Computed values

Compound	Symmetry	System	measured	Functional	θCW (HSE06, fit to magnetic configurations) [K]
Mn3Se6Si2	P-31c	transition: Curie	-	HSE06 fit to orders	-189
FeMn2O6Ta	R3	transition: Néel	-	HSE06 fit to orders	-320
K2O8V3 fresnoite	-	transition: either	Curie-Weiss temperature = -17 K (along c, from the ⁵¹V NMR shift, on a single crystal)	HSE06 fit to orders	-3